NaAl2Br8 (C2/m, no. 12) was studied in HSE06, where its sizes of the largest moments within atomic spheres (Br) equals 0.17 μB. Within HSE06, Cu3O2Cl2 (P-1, no. 2) is found to have a sizes of the largest moments within atomic spheres (Cu) of 0.70 μB. Within HSE06, Ca3O2(AsO4) (Cmc2_1, no. 36) is found to have a sizes of the largest moments within atomic spheres (O) of 0.46 μB. Ca3LaMn4O12 (Pm, no. 6) was studied in HSE06, where its sizes of the largest moments within atomic spheres (Mn) equals 2.88 μB. NaSrCrF6 (P2_1/c, no. 14) was studied in HSE06, where its sizes of the largest moments within atomic spheres (Cr) equals 2.40 μB. zircon-type PaSiO4 was studied in HSE06, where its sizes of the largest moments within atomic spheres (Pa) equals 0.83 μB. Within HSE06, CrF3 (C2/m, no. 12) is found to have a sizes of the largest moments within atomic spheres (Cr) of 2.44 μB. As measured, CrF3 (rhombohedral VF3 type, R-3c) has an ordered moment of 3 μB (for Cr, neutron diffraction). Within HSE06, BaY2CuO5 (Pnma, no. 62) is found to have a sizes of the largest moments within atomic spheres (Cu) of 0.71 μB. In the lab, it shows an ordered moment of 0.55 μB (orthorhombic Pnma, for Cu, neutron diffraction). Within HSE06, NaCoIO6 (P312, no. 149) is found to have a sizes of the largest moments within atomic spheres (Co) of 0.89 μB. C6H4CuN6O4 (C2/m, no. 12) was studied in HSE06, where its sizes of the largest moments within atomic spheres (Cu) equals 0.72 μB. RbCo2CrCl8 (R-3, no. 148) was studied in HSE06, where its sizes of the largest moments within atomic spheres (Cr) equals 2.75 μB and its sizes of the largest moments within atomic spheres (Co) equals 2.57 μB. Within HSE06, Tl2MoSCl5 (I4mm, no. 107) is found to have a sizes of the largest moments within atomic spheres (Mo) of 0.76 μB and a sizes of the largest moments within atomic spheres (S) of 0.15 μB. Na5Fe3F14 (P2_1/c, no. 14) was studied in HSE06, where its sizes of the largest moments within atomic spheres (Fe) equals 4.11 μB and its sizes of the largest moments within atomic spheres (F) equals 0.11 μB. In experiments on Na5Fe3F14 (γ, P42212), the ordered moment is 5.2 μB (for Fe, neutron diffraction). MgNiW2O8 (P1, no. 1) was studied in HSE06, where its sizes of the largest moments within atomic spheres (Ni) equals 1.72 μB. Y2CrO5 (Pnma, no. 62) was studied in HSE06, where its sizes of the largest moments within atomic spheres (Cr) equals 1.58 μB. SrCu2(SeO3)2Cl2 (P2_1, no. 4) was studied in HSE06, where its sizes of the largest moments within atomic spheres (Cu) equals 0.75 μB.